Computed values

trigonal GeSi<sub>5</sub> (space group P31m, #157), on the lattice of SnSi5; HSE03; theoretical band gap: 0.95 eV
AgLiSO4 (space group P63); DFT-r2SCAN; theoretical band gap: 3.19 eV
monoclinic Ge<sub>2</sub>O<sub>6</sub>Sn (space group C2, #5); HSE06@PBE; theoretical band gap: 4.38 eV
Ruddlesden-Popper Ba<sub>3</sub>S<sub>7</sub>Zr<sub>2</sub> (space group I4/mmm, #139), -0.8% biaxial strain in the (001) plane; HSEsol; theoretical band gap: 1.19 eV; vs measured: unstrained Ba3S7Zr2 (P42/mnm): band gap = 1.28 eV (single crystal, 295 K, photoluminescence peak)
rhombohedral AgNO<sub>3</sub> (space group R-3c, #167); DFT-PBE; theoretical band gap: 1.60 eV
cubic NiPtSi (space group F-43m, #216), at 20 GPa; DFT-PBE; theoretical band gap: 0.00 eV; vs measured: NiPtSi (P-62m) at ambient pressure: band gap = 0 eV (metallic, no gap)
hexagonal CdS<sub>2</sub>Zn (space group P-6m2, #187); HSE06@PBE; theoretical band gap: 2.05 eV
tetragonal HgPb<sub>2</sub>SnTe<sub>4</sub> (space group P4/mmm, #123), +1.5% biaxial strain in the (110) plane; DFT-PBEsol; theoretical band gap: 0.00 eV
tetragonal KO<sub>3</sub>Sn (space group P4mm, #99); DFT-PBEsol; theoretical band gap: 0.00 eV
InScO3 (space group P63/mmc); DFT-r2SCAN; theoretical band gap: 2.95 eV
HfNbCo2Si2 (space group Pmc21); DFT-PBE; theoretical band gap: 0.00 eV
orthorhombic AlGaN<sub>3</sub>Sc (space group Imm2, #44); GW (G0W0 from PBEsol); theoretical band gap: 3.00 eV